Calculated properties

r2SCAN gives rock-salt MgSe (uniaxially strained by -1.5% along [111]) a strain energy Es of 1.690 meV atom⁻¹ and a stress along the uniaxial loading direction (positive for tension) of -1.759 GPa.

PBEsol gives Nb2VZn in P4/mmm a cell volume per atom of 15.4 Å³ per atom.

HISS predicts that hexagonal intermetallic CrNi5 in P-62m, hexagonal (remark: doubtful) has a cell volume per atom of 12.1 Å³ per atom.

HSE06 predicts that orthorhombic YGaAl2N4 (yttrium gallium aluminum nitride) in Pmm2, orthorhombic (+3.6% uniaxial deformation along [010], cell otherwise fixed) has a calculated Eg^dir of 3.504 eV, a strain energy Es of 14.29 meV atom⁻¹ and a stress along the uniaxial loading direction (positive for tension) of 10.03 GPa.

PBEsol predicts that rhombohedral YAuTe2 (yttrium gold telluride) in R-3m, rhombohedral has a cell volume per atom of 36.1 Å³ per atom.

PBEsol gives zinc-blende AlP in F-43m (-1% uniaxial strain along [110]) a cell volume per atom of 20.4 Å³ per atom.

LDA gives trigonal intermetallic Al3Co2 in P-3m1, trigonal a mean density of states in a window of roughly ±0.2 eV centred on EF of 0.783 states/eV per atom.

PBEsol predicts that orthorhombic intermetallic RuAl7 in Fmmm, orthorhombic has a cell volume per atom of 15.0 Å³ per atom.

MACE-MPA-0 (machine-learned potential) gives cubic CdPb3S4 (cadmium lead sulfide) in Pm-3m, cubic (remark: doubtful: the cell and its end members may not have kept one structure) an energy relative to the composition-weighted average of PbS and CdS in their Fm-3m forms of 46.40 meV atom⁻¹.

MACE-MPA-0+D3(BJ) (machine-learned potential) gives monoclinic SrGa4O7 (strontium gallium oxide) in C2/c, monoclinic (uniaxially strained by -0.8% along [001]) a strain energy Es of 0.365 meV atom⁻¹ and a stress along the uniaxial loading direction (positive for tension) of -1.016 GPa.

r²SCAN+rVV10 gives SrIrO6I in P312 a heat of formation of -1.32 eV atom⁻¹.

PBEsol predicts that Ba2CrTeO6 in Fm-3m (remark: doubtful) has a bulk modulus B0 of 148 GPa.

HSE06 gives tetragonal Y5LiS8 (yttrium lithium sulfide) in I-4, tetragonal a cell volume per atom of 20.2 Å³ per atom.

PBEsol+DMFT gives TiRhP in P-62m a calculated energy gap of 0.00 eV.

r2SCAN gives HfZr2Cu in P4/mmm (on the lattice of HfZr2Ag) a mean density of states in a window of roughly ±0.2 eV centred on EF of 0.787 states/eV per atom, a mean magnitude of the group velocity on the Fermi surface of 2.563 10⁵ m/s, a ρ0λ averaged over transport directions of 25.76 10⁻¹⁶ Ω m² and a ρ0λ within the basal plane of 22.55 10⁻¹⁶ Ω m².

PBEsol predicts that trigonal Ga3NPAs in P3m1, trigonal (pressure: 15 GPa) has a mean density of states in a window of roughly ±0.2 eV centred on EF of 0.082 states/eV per atom, a direction-averaged Drude plasma frequency of 1.797 eV, an in-plane Drude plasma frequency of 1.977 eV, a ρ0λ averaged over transport directions of 79.23 10⁻¹⁶ Ω m² and a ρ0λ within the basal plane of 66.59 10⁻¹⁶ Ω m².

r2SCAN gives trigonal Rb2AgRhH6 (rubidium silver rhodium hydride) in P-3m1, trigonal (under biaxial strain of -4.5% in the (0001) plane) (remark: without LO-TO splitting) an ω_max(Γ) of 1848 cm-1.

LDA gives tetragonal CsK2OCl in P4/mbm, tetragonal an electron effective mass m* of 0.36 mₑ.

HSE06 gives monoclinic Ba2CuNiO4 (barium copper nickel oxide) in C2/m, monoclinic (under biaxial strain of -1% in the (001) plane) a maximum local spin moment of 0.651 μB, a strain energy Es of 1.977 meV atom⁻¹ and a half-trace of the in-plane stress tensor (compression negative) of -2.023 GPa.

HSE06 gives Zr4PdAg in Cmmm a mean density of states in a window of roughly ±0.2 eV centred on EF of 0.338 states/eV per atom, a GH of 52.47 GPa, a Hill-averaged Young's modulus of 137.1 GPa, a Poisson's ratio (Voigt–Reuss–Hill average) of 0.306, a longitudinal wave velocity of the polycrystalline aggregate of 4.920 km s⁻¹ and a transverse elastic wave velocity in the polycrystal of 2.602 km s⁻¹.

GW (G₀W₀@PBEsol) gives orthorhombic HfTiGe2O8 in Pmmm, orthorhombic a calculated energy gap of 3.06 eV.

PBEsol predicts that monoclinic Rb2Te5 (rubidium telluride) in C2/m, monoclinic has a cell volume per atom of 37.9 Å³ per atom.

HSE06 gives MoPdSe4 in P21/c (remark: doubtful: the cell and its end members may not have kept one structure) an energy relative to the composition-weighted average of PdSe2 and MoSe2 in their Pbca forms of 35.23 meV atom⁻¹.

r²SCAN+D3(BJ) predicts that trigonal ZnGa2SiO6 in P-3m1, trigonal has a cell volume per atom of 10.6 Å³ per atom.

r2SCAN predicts that rhombohedral In2GaAl2Sb5 (indium gallium aluminum antimonide) in R3m, rhombohedral (remark: doubtful: the gap is so narrow that the bands may be inverted) has an electron effective mass m* of 0.04 mₑ.

PBEsol predicts that TiP-type ZrAs in P6_3/mmc, hexagonal (under +3.6% shear between [11-20] and [0001]) has a resistivity ρ at 300 K of 32.5 uOhm cm. Measurements on unstrained ZrAs (P63/mmc) find a resistivity of 393 μΩ cm (powder, 300 K, four-lead).

N12-SX gives cubic intermetallic Mg6ZnGa in Pm-3, cubic a calculated energy gap of 0.00 eV.

r2SCAN predicts that tetragonal AgBiF4 (silver bismuth fluoride) in P4/mmm, tetragonal has a heat of formation of -2.12 eV atom⁻¹.

PET-OMat-S (machine-learned potential) predicts that HfTiMnCo in P4mm has an elastic stiffness c44 of 52.69 GPa, a Poisson's ratio (Voigt–Reuss–Hill average) of 0.323, a longitudinal wave velocity of the polycrystalline aggregate of 5.079 km s⁻¹, a transverse elastic wave velocity in the polycrystal of 2.595 km s⁻¹ and a Debye temperature derived from elastic moduli of 356.1 K.

PET-MAD-S 1.6 (machine-learned potential) predicts that tetragonal intermetallic Zr2TiAg in P4_2/mmc, tetragonal has a lowest Γ-point phonon frequency excluding acoustic modes (imaginary reported as negative) of 87.25 cm-1.

PBEsol+DMFT gives V4RhAu3 in I4/mmm a calculated energy gap of 0.00 eV.

PET-OMat-S (machine-learned potential) gives monoclinic intermetallic TiAg2In in P2/m, monoclinic a lowest Γ-point phonon frequency excluding acoustic modes (imaginary reported as negative) of -32.92 cm-1.